| compound | space group | method | computed band-gap energy [eV] | experiment |
|---|---|---|---|---|
| orthorhombic Li₂B₄O₇ | Imm2, No. 44 | HSE06 | 6.3 | Li2B4O7 (I41cd): optical gap 7.3 eV (absorption edge) |
| cubic TlBa₂TaO₆ | Fm3̄m, No. 225 | r²SCAN+rVV10 | 3.0 | - |
| trigonal TaVGeC | P3̄m1, No. 164 | r2SCAN | 0.0 | - |
| Tl2GeBr6 | Fm-3m | HSE06 | 1.4 | - |
| hexagonal SrO₂ | P6₃/mmc, No. 194 | DD-r²SCANH with spin-orbit coupling | 6.7 | - |
| BaAl2S4 | Fdd2 | HSE06 | 4.3 | BaAl2S4 (cubic, Pa-3): band gap 4.1 eV |
| K2PtCl6-type K₂SiH₆ | - | DD-r²SCANH | 4.7 | - |
| monoclinic BaCO3 | P21/m | HSE06 | 6.3 | - |
| orthorhombic CoPS | Pca2₁, No. 29 | r²SCAN+rVV10 | 1.4 | CoPS (pyrite-type derivative, tetragonal): band gap 0.4 eV (298 K) |
| xenotime YPO4 | I41/amd | HSE06 | 7.8 | band gap 8.1 eV |
| antiperovskite Ca₃SbN | - | HSE06 | 1.1 | - |
| Rb2TeI6 | Fm-3m | HSE06 | 1.7 | Rb2TeI6 (P4/mnc): optical gap 1.43 eV (optical) |
| AgPtBr5 | P-1 | HSE06 | 1.4 | - |
| orthorhombic PbO·2H₂O | Cmc2₁, No. 36 | HSE06 | 3.0 | - |
| CaOs2 | P63/mmc | r2SCAN | 0.0 | - |
| LiAgS | Fddd | r²SCAN+rVV10 | 1.1 | - |